Computed values

formula & space group & case & functional & result & experiment \\
\hline
Al$_{5}$Mo & #182 & -2% uniaxial strain parallel to [0001] & vdW-DF-C09 & mean density of states in a window of roughly ±0.4 eV centred on E$_{F}$ 0.198 states/eV per atom & - \\
AgNi & #166 & same cell size and shape as NiCu & AM05 & net magnetization 0.05 μ_B/atom & - \\
Al$_{3}$GaIn$_{2}$N$_{6}$ & #8 & - & PBEsol & lattice parameter along the a axis 12.01 Å; unit cell dimension b 3.246 Å; c 7.731 Å; mass density 5.290 g/cm^3; mean nearest-neighbor separation 1.940 Å; angle β between the conventional lattice vectors a and c 104.6 degrees & - \\
AsGa$_{2}$Sb & #46 & - & PBE & mass density 5.196 g/cm^3; mean nearest-neighbor separation 2.548 Å; lattice parameter along the a axis 8.469 Å; unit cell dimension b 8.473 Å; c 11.98 Å & - \\
Ba$_{3}$In$_{2}$O$_{6}$ & #139 & -0.8% isotropic strain within the (100) plane & CHGNet 0.3.0+D3(BJ) (machine-learned potential) & strain-induced change in total energy 0.420 meV/atom; mean in-plane stress (negative in compression) -0.654 GPa & - \\
CdGe$_{2}$MgP$_{4}$ & #82 & -2.4% isotropic strain within the (001) plane & revTPSS & hole effective mass (harmonic mean over directions) 0.276 m0 & - \\
zinc-blende GaAs & F-43m & - & HSE06@PBE & calculated minimum vertical band gap 1.263 eV & band gap = 1.42 eV (zincblende, 300 K, spectroscopic ellipsometry) \\
CdTe$_{2}$Zn & #156 & +3% biaxial strain parallel to (0001), zero out-of-plane strain & HSE06 & calculated minimum vertical band gap 1.540 eV & - \\